PBEsol gives monoclinic Sc₅HfN₆ (C2/m, no. 12) a volume of 11.2 Å³/atom.
PBEsol predicts that Sr2Mg2Zn3AuGa4 (Cm) has a volume of 20.5 Å³/atom.
SevenNet-l3i5 (machine-learned potential) predicts that orthorhombic Li₂BeSi (Imm2, no. 44) has a volume of 11.9 Å³/atom.
PET-MAD-S 1.6 (machine-learned potential) predicts that tetragonal Zr₂Ge (I4/mcm, no. 140) has a volume of 20.2 Å³/atom.
rev-vdW-DF2 predicts that monoclinic Ta₂WTe₆ (C2/m, no. 12) has a volume of 26.2 Å³/atom.
SevenNet-l3i5+D3(BJ) (machine-learned potential) gives tetragonal Ag₄Bi₃SbO₄S₄ (I4mm, no. 107) a volume of 17.2 Å³/atom.
EAM (force field) predicts that orthorhombic Au₅CuNi₃ (Fmm2, no. 42) has a volume of 14.6 Å³/atom.
MACE-MPA-0 (machine-learned potential) gives monoclinic Ni₃Te₂Se₄ (C2/m, no. 12) a volume of 19.6 Å³/atom.
As measured, Al (Fm-3m) has a volume of 16.60 Å³/atom (diffraction). CHGNet 0.3.0 (machine-learned potential) gives Al (P4132) a volume of 17.3 Å³/atom.
PET-OMat-S (machine-learned potential) gives rhombohedral VRuTe₃ (R3̄, no. 148) a volume of 23.4 Å³/atom.
PBEsol gives U2Co2Al (P4/mbm) a volume of 16.4 Å³/atom.
r2SCAN gives tetragonal Mo₄CP (I422, no. 97) a volume of 13.0 Å³/atom.
EAM (force field) predicts that rhombohedral PtAgCu₅Al (R3m, no. 160) has a volume of 13.4 Å³/atom.
r2SCAN+rVV10 predicts that monoclinic Zr₂PtGeSi (C2/m, no. 12) has a volume of 17.3 Å³/atom.
MACE-MPA-0 (machine-learned potential) gives tetragonal TaNi (P4/nmm, no. 129) a volume of 14.5 Å³/atom.
r2SCAN gives tetragonal Cd₂SPo (I4̄2d, no. 122) a volume of 31.2 Å³/atom.
PET-OMat-S (machine-learned potential) predicts that tetragonal Ca₂La₂Ir₈As₇P (I4mm, no. 107) has a volume of 19.2 Å³/atom.
PBEsol predicts that monoclinic Ni₃AgCo₂Sn₂ (Pm, no. 6) has a volume of 13.3 Å³/atom.
LDA gives MgLa2SiO6 (I4/m) a volume of 10.6 Å³/atom.
PET-OMat-S (machine-learned potential) gives tetragonal BSiGeAs (P4̄, no. 81) a volume of 17.4 Å³/atom.
PBEsol predicts that tetragonal Sc₅P₄Se (I4/m, no. 87) has a volume of 18.4 Å³/atom.
EAM (force field) predicts that cubic MoFe₂Al (Fm3̄m, no. 225) (remark: not the ground state) has a volume of 13.7 Å³/atom.
HSE06 gives cubic Ba₂ZnSeO₆ (Fm3̄m, no. 225) a volume of 12.6 Å³/atom.
r2SCAN predicts that tetragonal Ta₅WCo₄ (P4/mmm, no. 123) has a volume of 14.6 Å³/atom.
PBEsol gives FeIr2Ga4 (C2/m) a volume of 14.6 Å³/atom.
r2SCAN gives hexagonal Nb₂Co₃Sn (P6₃/mmc, no. 194) a volume of 14.1 Å³/atom.
r2SCAN gives triclinic Ni₃AuSn₂Sb (P1, no. 1) a volume of 17.3 Å³/atom.
In experiments on Ba2NH (R-3m), the volume is 23.97 Å³/atom (293 K, diffraction). MS1 gives trigonal Ba₂NH (P3̄m1, no. 164) a volume of 23.1 Å³/atom.
r2SCAN gives trigonal RaIrPtO₆ (P312, no. 149) a volume of 16.0 Å³/atom.
r2SCAN+rVV10 predicts that monoclinic NbW₃Ni₄Ge₄ (Pm, no. 6) has a volume of 13.5 Å³/atom.
PBEsol gives monoclinic Mg₂Hg₂STe₃ (Pm, no. 6) a volume of 31.2 Å³/atom.
When PtGe2 (Pnnm) is measured, the volume is 17.39 Å³/atom (diffraction). PET-OMat-S (machine-learned potential) gives orthorhombic PtGe₂ (Pnnm, no. 58) a volume of 18.2 Å³/atom.